## ZrNbZn6 (space group P4/mmm, no. 123)
DFT (PBEsol) results
lowest optical phonon at the zone centre (negative if imaginary): 100.3 cm⁻¹
resistivity from phonons at 300 K (in the basal plane): 25.67 μΩ cm
resistivity from phonons at 300 K (along c): 29.92 μΩ cm
electron-phonon coupling constant λ: 0.352
electrons' mean free path at 300 K: 6.539 nm

## Ba2CaLaSb2 (space group P-4m2, no. 115), at the lattice parameters of Ba2CaScSb2
DFT (PBEsol) results
lowest optical phonon at the zone centre (negative if imaginary): 34.11 cm⁻¹

## BaPtN (space group P42/mmc)
optB86b-vdW results
density of states within about 0.2 eV of the Fermi level: 0.297 states/eV per atom

## Cu2CoSnS4 (space group I-42m)
AM05 results
remark: not the ground state; doubtful: it includes the strain energy of another functional's geometry
formation energy: -0.25 eV per atom

## GeSi8C (space group R3m, no. 160), at a pressure of 4 GPa
DFT (PBEsol) results
lowest optical phonon at the zone centre (negative if imaginary): 64.61 cm⁻¹

## ZrPt2SSe5 (space group P3m1), +1.5% uniaxial strain along [0001]
MS-B86bl results
theoretical band gap: 0.00 eV

## ReRh2 (space group Cmcm, no. 63), -1% isotropic strain within the (010) plane
r2SCAN+SOC results
density of states within about 0.2 eV of the Fermi level: 0.602 states/eV per atom
energy relative to the unstrained cell: 5.869 meV/atom
mean in-plane stress, positive in tension: -6.973 GPa

## Zn2SnSiSb3P (space group P1, no. 1)
hybrid DFT (HSE06) results
formation energy: -0.11 eV per atom

## BeHgMg2Te4 (space group R3m, no. 160)
DFT (PBEsol) results
remark: without LO-TO splitting
highest zone-center phonon: 453 cm⁻¹

## Pb2TiZrO6 (space group P4mm)
TPSSh results
theoretical smallest direct gap: 3.050 eV

## Ba2LaTaO6 (space group R-3), -1% biaxial strain in the (0001) plane
r2SCAN+D3(BJ)-ATM results
lowest optical phonon at the zone centre (negative if imaginary): -36.24 cm⁻¹
mean electronic relative permittivity: 4.320
long-wavelength refractive index (mean over directions): 2.078
birefringence (extraordinary less ordinary index): -0.024

## LaRuBiO6 (space group P312, no. 149)
DFT (r2SCAN) results
lowest optical phonon at the zone centre (negative if imaginary): 76.60 cm⁻¹

## In2NP (space group P3m1)
vdW-DF3-opt2 results
lowest optical phonon at the zone centre (negative if imaginary): 37.97 cm⁻¹

## Mn8B3C (space group P422, no. 89)
DFT (r2SCAN) results
formation energy: 0.00 eV per atom

## CuRuCo4Ni4 (space group P2/m, no. 10)
MACE-MPA-0 (machine-learned potential) results
volume: 11.4 Å³ per atom

## Be2Zn5S5Te2 (space group R3m, no. 160)
DFT (PBEsol) results
remark: doubtful: the gap is so narrow that the bands may be inverted
electron effective mass: 0.17 electron masses

## Y3LuO6 (space group P3m1)
hybrid DFT (HSE06) results
formation energy: -3.65 eV per atom

## Ag2GeTeO6 (space group R3, no. 146)
r2SCAN+D3(BJ)-ATM results
formation energy: -1.05 eV per atom

## TiNiCuAl (space group F-43m, no. 216), -0.5% isotropic strain within the (001) plane
DFT (r2SCAN) results
volume: 12.8 Å³ per atom

## Ti4ZnInP2 (space group P-6m2, no. 187)
optB88-vdW results
density of states within about 0.2 eV of the Fermi level: 0.771 states/eV per atom

## WAs2 (space group C2/m), +2.4% biaxial strain in the (010) plane, other dimensions held
DFT (PBEsol) results
density of states within about 0.2 eV of the Fermi level: 0.435 states/eV per atom
energy relative to the unstrained cell: 23.59 meV/atom
mean in-plane stress, positive in tension: 8.640 GPa

## SnSi4C5 (space group Imm2, no. 44)
DFT (r2SCAN) results
formation energy: -0.09 eV per atom

## RuSn2 (space group I4/mcm, no. 140), +1.6% isotropic strain within the (100) plane
DFT (r2SCAN) results
remark: without LO-TO splitting
highest zone-center phonon: 216 cm⁻¹

## ZnPbAsSb (space group Cc, no. 9)
DFT (r2SCAN) results
volume: 29.7 Å³ per atom

## CaNi4S4O4 (space group C2/m)
DFT (PBEsol) results
density: 4.527 g/cm³
mean distance to the nearest neighbour: 1.952 Å
lattice constant a: 10.03 Å
lattice constant b: 5.844 Å
lattice constant c: 7.593 Å
β of the conventional cell: 129.6 °

## TiMo3CN (space group Imm2, no. 44)
DFT (PBEsol) results
lowest optical phonon at the zone centre (negative if imaginary): 155.8 cm⁻¹
electron-phonon coupling constant λ: 0.491
electrons' mean free path at 300 K: 4.185 nm

## LiPS (space group P21/m, no. 11)
DFT (LDA) results
formation energy: -0.74 eV per atom

## MoVSe4 (space group P-6m2, no. 187)
hybrid DFT (HSE06) results
theoretical band gap: 0.31 eV

## AgNCO (space group P21/m, no. 11)
r2SCAN+D3(BJ) results
remark: without LO-TO splitting
highest zone-center phonon: 2245 cm⁻¹
experimental value: highest zone-centre phonon = 2152 cm⁻¹ (powder, FT-IR absorption)

## AuInSTe (space group Cc, no. 9)
hybrid DFT (HSE06) results
formation energy: -0.39 eV per atom

## LaSc3S4 (space group Pm-3m, no. 221), -0.75% isotropic strain within the (001) plane
hybrid DFT (HSE06) results
lowest optical phonon at the zone centre (negative if imaginary): 93.74 cm⁻¹

## AuZn (space group Pmma)
DFT (r2SCAN) results
density: 13.96 g/cm³
mean distance to the nearest neighbour: 2.725 Å
lattice constant a: 4.510 Å
lattice constant b: 3.064 Å
lattice constant c: 4.517 Å
mean distance from the Zn site to its 12 nearest neighbours: 2.847 Å